First-principles data

Task: estimate the DFT (PBEsol) result for As replacing Se (As(Se)) (site 3 of 3) in trigonal MgCd3Se3Te in P3m1 (1 out of 12).
Answer: calculated widest gap in the density of states around EF 0.578 eV and calculated E_gap (HOMO-LUMO) 0.000 eV

Q: What does HSE06 hybrid DFT give for monoclinic Al5Ga3As6Sb2 in Cm?
A: The mixing energy relative to Ga4As3Sb and Al4As3Sb in the Pm structure is 6.615 meV per atom.

Q: What does DFT-LDA give for orthorhombic CdSn2S3 in Imm2?
A: The DOS near EF (about ±0.2 eV) is 0.047 states/eV per atom.

Task: estimate the AM05 result for orthorhombic NiIn2 in Fddd.
Answer: DOS near EF (about ±0.4 eV) 0.456 states/eV per atom

Q: What does DFT (PBEsol) give for Li replacing Ga (Li(Ga)) in tetragonal YPt6Ga in P4/mmm (1 out of 4)?
A: The ΔE_sub is 0.45 eV.

Task: estimate the HISS result for a neutral O vacancy (site 6 of 6) in RbAuI4O12 in P1 (36-atom cell).
Answer: calculated widest gap in the density of states around EF 2.949 eV and calculated E_gap (HOMO-LUMO) 2.949 eV
When undoped RbAuI4O12 (C2) is measured, the band gap is 2.5 eV.

Q: What does MACE-MPA-0 (machine-learned potential) give for As replacing Si (As(Si)) (4-fold site) in orthorhombic Ca2Rh4AlSi3 in C222 (1 out of 9)?
A: The ΔE_sub is 0.32 eV.

Q: What does optB88-vdW give for the (100) surface of tetragonal Zr2Co2Cu in P4/mbm (13.2 Å thick layer)?
A: The work function is 3.31 eV.

Task: estimate the DFT (PBEsol) result for the (100) surface of orthorhombic MgSnO2 in Ama2 (14.5 Å thick layer).
Answer: EA 2.67 eV

Task: estimate the mBEEF result for Ge replacing Nb (Ge(Nb)) in B-Nb2O5 (1 out of 8) (remark: doubtful: it includes the strain energy of another functional's geometry).
Answer: ΔE_sub 6.38 eV

Task: estimate the MACE-MPA-0 (machine-learned potential) result for a neutral vanadium monovacancy (v(V)) (next to 1 Cr, 4 Mn and 9 V) in tetragonal V4CrMn in P4/mmm (vs. pure elements, 24 atoms/cell).
Answer: defect formation energy 3.18 eV

Q: What does r2SCAN meta-GGA give for the (100) surface of orthorhombic YInO3 (8.7 Å thick layer)?
A: The γ_surf is 1.42 J/m2.